Simulation summary

- Mo2LiO4 (P2_1/c, No. 14): DFT-r2SCAN largest local moment 0.81 μB, spontaneous magnetization 0.00 T, unsigned degree of spin polarisation at EF 0.0 %, energy of the lowest non-ferromagnetic order relative to the ferromagnetic state -43 meV per magnetic atom
- Cu5YS4 (C2/c, No. 15): DFT-PBE enthalpy of formation -0.63 eV atom⁻¹
- Rh3Te (P4/nmm): DFT-PBE ρ 9.20 g/cm³, signed distance to the hull of all other phases (positive above) 58 meV/atom, cohesive energy 5.00 eV atom⁻¹, electronic density of states at the Fermi level N(EF) 1.55 per eV per atom
- Y2O2BrCl (P4mm, No. 99): DFT-HSE06 calculated band gap Eg 6.03 eV
- TaAgB2O6 (Pmn2_1, No. 31): DFT-r2SCAN mean atomic volume 13.4 Å^3/atom
- FeNa3O4 (Pmn2_1, No. 31): DFT-r2SCAN largest local moment 2.10 μB, spontaneous magnetization 0.00 T, energy of the lowest non-ferromagnetic order relative to the ferromagnetic state -11 meV per magnetic atom
- GaRu4Ti2As (P4/mmm, No. 123): DFT-r2SCAN ρ 9.70 g/cm³, cohesive energy 5.75 eV atom⁻¹, electronic density of states at the Fermi level N(EF) 0.01 per eV per atom
- Co8Fe4Zr (I4/mmm, No. 139): DFT-r2SCAN total magnetic moment per atom 1.84 μB per atom
- V2YCs3O8 (P-3m1, No. 164): r2SCAN+rVV10 total magnetic moment per atom 0.00 μB per atom
- Ir3Ti8B6 (Cmmm, No. 65): DFT-r2SCAN ρ 8.57 g/cm³, signed distance to the hull of all other phases (positive above) 24 meV/atom, cohesive energy 6.60 eV atom⁻¹, electronic density of states at the Fermi level N(EF) 0.42 per eV per atom
- GaIrW (F-43m, No. 216): DFT-PBE total magnetic moment per atom 0.00 μB per atom
- PdUAs (P6_3/mmc, No. 194): DFT-PBEsol energy to promote an f electron to empty band states (Hubbard-I limit) 0.1 eV
- V2BeP (Amm2), no spin: DFT-r2SCAN mean atomic volume 11.3 Å^3/atom
- Cu2SrSb2 (P4/nmm, No. 129): DFT-PBE total magnetic moment per atom 0.00 μB per atom
- MnNa2Cl6 (R3, No. 146): r2SCAN+U ρ 2.41 g/cm³
- MgCO3 (P6_322, No. 182): r2SCAN0 total magnetic moment per atom 0.00 μB per atom
- FeSbOF6 (C2): r2SCAN+U mean atomic volume 14.9 Å^3/atom
- CaB2O4 (Cc, No. 9): DFT-PBE mean atomic volume 9.2 Å^3/atom; vs experiment: CaB2O4 (Pccn): volume = 10.35 Å³/atom (diffraction)
- VTiB4 (Pmmm, No. 47), nonmagnetic calculation: DFT-r2SCAN mean atomic volume 8.1 Å^3/atom
- Mo2Fe3Cl12 (P1, No. 1): r2SCAN+U+rVV10 calculated band gap Eg 2.32 eV
- elpasolite ScNaK2F6 (Fm-3m, No. 225): r2SCAN0 calculated smallest direct gap 10.55 eV, ρ 2.91 g/cm³, signed distance to the hull of all other phases (positive above) -26 meV/atom
- SnSb2Te4 (R-3m): DFT-HSE06 calculated band gap Eg 0.46 eV
- Ti3Hf7O20 (P-1, No. 2): DFT-HSE06 calculated smallest direct gap 4.64 eV, calculated band gap with SOC 4.61 eV, ρ 8.50 g/cm³, signed distance to the hull of all other phases (positive above) 26 meV/atom
- SnGaTi6 (P-3m1, No. 164): DFT-PBE enthalpy of formation -0.30 eV atom⁻¹
- Na2GeOS2 (Cmc21): DFT-r2SCAN mean atomic volume 20.8 Å^3/atom
- TlCsOF2 (C2/m, No. 12): DFT-HSE06 calculated band gap Eg 4.34 eV
- Mn2CaO4 (Ama2, No. 40): r2SCAN+rVV10 mean atomic volume 10.6 Å^3/atom; vs experiment: Mn2CaO4 (Pbcm): volume = 10.82 Å³/atom (20 K, diffraction)
- ZnKP (P6_3/mmc, No. 194): DFT-r2SCAN compression modulus 42 GPa
- KCrO2 (R-3m): DFT-HSE06 band gap narrowing due to parallel spin alignment (HSE06) 0.73 eV, Eg (HSE06, FM) 4.06 eV
- cubic MoNiSr2O6: r2SCAN+U ρ 5.78 g/cm³, signed distance to the hull of all other phases (positive above) -15 meV/atom
- ZnAg3KS3 (P-6c2, No. 188): r2SCAN+rVV10 enthalpy of formation -0.53 eV atom⁻¹
- RhLi7 (I4_1/amd, No. 141): DFT-r2SCAN ρ 1.93 g/cm³, signed distance to the hull of all other phases (positive above) 34 meV/atom, cohesive energy 2.08 eV atom⁻¹, electronic density of states at the Fermi level N(EF) 0.28 per eV per atom